compound, space group, experimental value, functional, V/N [Å³ per atom]
ZrGe2O6, C222, -, PBEsol, 19.4
rutile vanadium dioxide, -, volume 9.77 Å³/atom (diffraction), PBE, 10.1